Crystal  Symmetry  System  Theory  Result  experiment
thallous tungstate (Tl2WO4)  C222_1, #20  -  r2SCAN+rVV10  E_f -1.75 eV atom⁻¹  Tl2WO4 (phase not stated): formation enthalpy = -1159 kJ/mol, or -1.716 eV/atom (298 K)
Zr2W3Os  R-3m  (01-12) surface  DFT-r2SCAN  work function 4.00 eV  -
Cd4TeSe3  P-43m, #215  -  HSE06+D3  calculated direct gap Eg^dir 1.46 eV; calculated Eg (with SOC) 1.27 eV; mass per unit volume 5.81 g/cm^3; decomposition energy ΔEd (compound minus competing phases) 12 meV per atom  -
Y7TcSi8O28  P1, #1  -  DFT-r2SCAN  mean atomic volume 12.7 A^3/atom  -
GaB4As5  I-4  (120) surface  r2SCAN+rVV10  E_surf 1.36 J/m^2  -
Cs2NaYH3F3  R3m, #160  -  DFT-HSE06  calculated direct gap Eg^dir 5.26 eV; calculated Eg (with SOC) 5.23 eV  -
Ca3Sc2Si3O12  Ia-3d  -  DFT-HSE06  calculated direct gap Eg^dir 6.03 eV; mass per unit volume 3.51 g/cm^3; decomposition energy ΔEd (compound minus competing phases) -26 meV per atom  -
CsW2O6F  C2, #5  -  r2SCAN+rVV10  mean atomic volume 15.8 A^3/atom  -
NaInTe  Cmcm, #63  -  DFT-r2SCAN  shear modulus 13 GPa; tensile modulus 34 GPa  -
Hf2GeSiO8  I-4, #82  -  DFT-r2SCAN  mean atomic volume 10.0 A^3/atom  -
NaLi7O4  R-3m, #166  -  DFT-r2SCAN  mean atomic volume 8.8 A^3/atom  -
W4Mo3Sb4S14  P-3, #147  -  DFT-r2SCAN  magnetization M 0.00 μB per atom  -
Ge2S3  P-31m, #162  -  DFT-r2SCAN  E_f -0.35 eV atom⁻¹  -
Y7SnN7  P4/mmm  -  DFT-r2SCAN  mass per unit volume 5.97 g/cm^3; decomposition energy ΔEd (compound minus competing phases) 75 meV per atom; atomization energy per atom 6.13 eV atom⁻¹; density of states at the Fermi level 0.07 per eV per atom  -
Ni6RuZn  I41/amd  (102) surface  DFT-r2SCAN  work function 5.00 eV  -
Sr3SbBr3  P2_1/m, #11  -  DFT-r2SCAN  magnetization M 0.00 μB per atom  -
Ta2MoO6  P-31m, #162  -  r2SCAN+U  mass per unit volume 8.58 g/cm^3; decomposition energy ΔEd (compound minus competing phases) 143 meV per atom  -
cinnabar mercury(II) telluride  P3_121, #152  -  r2SCAN+rVV10  mean atomic volume 30.8 A^3/atom  HgTe (F-43m): volume = 34.01 Å³/atom (diffraction)
indium pyrosilicate (In2Si2O7)  C2/m, #12  -  HSE06 with spin-orbit coupling where it matters, at 300 K  electron density-of-states effective mass (HSE06) 0.38 mₑ  -
TaNb4S4  I4/m, #87  -  DFT-PBEsol  magnetization M 0.00 μB per atom  -
Cr2GeC MAX phase  P63/mmc  -  DFT-PBEsol  mean atomic volume 10.8 A^3/atom  -
Cs3Ba2Nb2O8  Cmcm, #63  -  r2SCAN+rVV10  E_f -2.70 eV atom⁻¹  -
SrBe4SnO7  F-43m, #216  -  r2SCAN+rVV10  mass per unit volume 4.96 g/cm^3; decomposition energy ΔEd (compound minus competing phases) 6 meV per atom; atomization energy per atom 6.02 eV atom⁻¹  -
Hg2Cd2TeSe3(101) surface  C2, #5  -  r2SCAN+rVV10  E_surf 0.43 J/m^2  -
BaSc8As4Se6  P2/m, #10  -  DFT-PBEsol  magnetization M 0.00 μB per atom  -
LuBiO3  R3c  -  r2SCANh  calculated direct gap Eg^dir 4.48 eV; calculated Eg (with SOC) 3.85 eV; mass per unit volume 9.34 g/cm^3; decomposition energy ΔEd (compound minus competing phases) 46 meV per atom  -
BaSrCaH4Br2  P4/nmm, #129  -  DFT-HSE06  calculated direct gap Eg^dir 2.80 eV; calculated Eg (with SOC) 2.55 eV  -
lutetium sesquiselenide (Lu2Se3)  R-3c, #167  (0001) slab  the study of adsorption in HSE06+D4 (starting from r2SCAN's structures)  S* adsorption energy ΔE_ads (hybrid DFT, HSE06+D4) 1.07 eV  -
CaBe2As2  P-3m1  (01-11) surface  DFT-r2SCAN  IP 3.87 eV  -
ScSe3  P4/ncc, #130  -  rev-vdW-DF2  mean atomic volume 21.5 A^3/atom  -
ScNbFeAl3  P-3m1  (10-10) surface  DFT-r2SCAN  work function 3.79 eV  -
Pt19Ag6Au5B4(001) surface  Cm, #8  -  RPBE  DFT-RPBE adsorption energy E_ads of C 3.82 eV; CH3 adsorption energy (RPBE) 0.94 eV; RPBE adsorption energy of C relative to that of CH3 2.89 eV  -